| compound | symmetry | system | expt. | method | result |
|---|---|---|---|---|---|
| YCuSb | R3m | - | - | DFT-r2SCAN | volume 22.1 Å³ per atom |
| strontium zincate (SrZnO2) | P-4m2 | - | - | DFT-r2SCAN | net spin moment 0.00 μB/atom |
| PtRhSb2 | P-6m2 | - | - | DFT-r2SCAN | volume 20.0 Å³ per atom |
| Al12Cd4BaSe9S12 | Cmm2 | - | - | G0W0 with spin-orbit coupling | theoretical energy gap 3.15 eV |
| Sr2Si2H7 | P-3 | - | - | DD-RSH-CAM with spin-orbit coupling | theoretical energy gap 1.98 eV |
| MnHf29N40 | Cm | - | - | DFT-r2SCAN | E_f -1.81 eV/atom |
| SrTi3O7 | P21/m | - | - | DFT-r2SCAN | net spin moment 0.00 μB/atom |
| Ti3Ca2Ge4 | P21/c | - | - | DFT-r2SCAN | volume 19.1 Å³ per atom |
| Ru2TbP | Pnma | - | - | DFT-r2SCAN | mass per unit volume 10.16 g/cm3; ΔE vs. competing phases 191 meV per atom; DOS at EF 0.85 per eV per atom |
| TaSi2N4 | P63/mmc | (0001) surface | - | DFT-r2SCAN | ionization potential (IP) 5.66 eV |
| Bi2LaKO5 | Pnma | - | - | DFT-HSE06 | theoretical energy gap 3.01 eV |
| IrAsTe(201) slab | P213 | - | - | r2SCAN+rVV10 | surface energy σ 1.66 J/m^2 |
| Ca6KCsSi2As2 | R3m | - | - | DFT-r2SCAN | modulus of rigidity 15 GPa; Young's modulus of elasticity 36 GPa |
| Ag3TaTe4 | I-42m | - | - | DFT-HSE06 | theoretical energy gap 0.91 eV |
| barium pyroarsenate (Ba2As2O7) | C2/c | carriers: electrons | - | DFT-HSE06 | HSE06 conduction-band effective mass in the light-mass direction 0.39 m_e; maximum eigenvalue of the electron effective mass tensor at the HSE06 level 0.53 m_e; assured electron DOS mass mde calculated with the HSE06 hybrid functional 0.46 m_e; HSE06 conduction-band complexity factor 1; assured Nv*K* for electrons (HSE06) 1; smallest HSE06-calculated vertical energy difference between the electron band and the next band near the CB edge 1.15 eV |
| In2Ca2As2Te | P63/mmc | - | - | r2SCAN+rVV10 | mass per unit volume 4.99 g/cm3; ΔE vs. competing phases 20 meV per atom; atomisation energy per atom 3.70 eV/atom |
| AuMgRb2As | Cmcm | - | - | DFT-HSE06 | theoretical energy gap 0.39 eV |
| Al13O20 | C2/m | - | - | DFT-HSE06 | theoretical energy gap 0.00 eV |
| CaCdAlSiAs | P3m1 | - | - | DFT-r2SCAN | mass per unit volume 4.14 g/cm3; ΔE vs. competing phases 108 meV per atom; atomisation energy per atom 3.36 eV/atom |
| strontium manganese trioxide (SrMnO3) | Pnma | - | SrMnO3 (P63/mmc): volume = 11.64 Å³/atom (diffraction) | r2SCAN+rVV10 | volume 12.3 Å³ per atom |
| Ga2Fe | P4/mmm | - | - | DFT-r2SCAN | modulus of rigidity 67 GPa; Young's modulus of elasticity 163 GPa |
| manganese diboride (MnB2) | P6/mmm | - | volume = 7.92 Å³/atom (diffraction) | DFT-PBEsol | volume 7.4 Å³ per atom |
| Ti4ZnPb3O12 | R3 | - | - | DFT-r2SCAN | mass per unit volume 7.41 g/cm3; ΔE vs. competing phases 78 meV per atom; atomisation energy per atom 5.63 eV/atom |
| Pd3Nb | P63/mmc | - | - | r2SCAN with the RPA's correction | average vacancy-set energy with RPA correction 2.02 eV |